DFT results

Formula, Space group, Case, Theory, Remark, Result, experimental value
ordered In0.5Al0.5N, "P3m1, #156", -1% [0001] uniaxial strain, PET-OMat-S (machine-learned potential), -, lowest Γ-point phonon frequency excluding acoustic modes (imaginary reported as negative) 149.8 cm⁻¹, -
ordered W0.75Mo0.25TiSi2, "Pm, #6", +0.8% equibiaxial strain in (010), LAK, -, average DOS within approximately ±0.4 eV of the Fermi level 0.575 states/eV per atom, -
CoPS3 (cobalt thiophosphate), "C2/m, #12", -, DFT-LDA, -, ΔEf -0.43 eV per atom, -
ordered Sr0.5Ca0.5ZrO3, "Imm2, #44", -, DFT-LDA, -, average volume per atom 12.9 Å^3/atom, -
ZrSeTe, "P-6m2, #187", -, GGA-PBEsol, doubtful, average DOS within approximately ±0.2 eV of the Fermi level 0.435 states/eV per atom, -
BaTi2SnO6, R32, at 6 GPa, PET-OMat-S (machine-learned potential), -, average volume per atom 12.3 Å^3/atom, -
LaFeO3 (lanthanum iron oxide), "R-3c, #167", P = 4 GPa, SevenNet-l3i5 (machine-learned potential), -, average volume per atom 12.2 Å^3/atom, "LaFeO3 (Pnma) at ambient pressure: volume = 12.10 Å³/atom (50 K, diffraction)"
CuAgCl2, "P4/mmm, #123", -, GGA-PBE, -, G_VRH 5.76 GPa; Hill-averaged Young's modulus 16.62 GPa; c11 55.98 GPa; c12 42.21 GPa; c13 45.18 GPa; c33 54.39 GPa, -